## La₄SbP₂Se (space group P2/m), in the unit cell of La₄AsP₂Se
DFT (r2SCAN) results
calculated bandgap: 0.00 eV

## Zn₂MoO₄ (space group C2/c)
hybrid DFT (HSE06) results
calculated bandgap: 1.47 eV

## Cs₂IrF₆ (caesium hexafluoroiridate(IV)) (space group Fm3̄m), +2% (111) biaxial strain
DFT (r2SCAN) results
calculated bandgap: 0.00 eV

## SrIrPdO₆ (space group P312)
hybrid DFT (HSE06) results
calculated bandgap: 1.55 eV

## C₉H₅N (space group P1̄), 1 GPa
B3LYP results
calculated bandgap: 4.19 eV

## NaLiZnS₂ (space group P3m1), +0.75% (0001) biaxial strain
TASK results
calculated bandgap: 3.46 eV
measured: unstrained NaLiZnS2 (alloy, P-3m1): band gap 3.41 eV (UV-Vis transmission)

## HgSnSTe (space group R3m)
hybrid DFT (HSE06) results
calculated bandgap: 0.00 eV

## RaPtCl₆ (space group R3̄m)
r2SCANh results
calculated bandgap: 2.62 eV

## NbAlMo6 (space group P4/mmm), +4.5% biaxial strain in the (001) plane
hybrid DFT (HSE06) results
calculated bandgap: 0.00 eV

## Li₅RhO₄ (space group C2/m)
DFT (r2SCAN) results
calculated bandgap: 0.26 eV

## Bi₆S₂Se₂Te₅ (space group C2/m)
r2SCAN+D3(BJ) results
calculated bandgap: 0.77 eV

## Ir2TeSeF2 (space group P3m1), P3m1 order with 50% unlike pairs
hybrid DFT (HSE06) results
calculated bandgap: 1.59 eV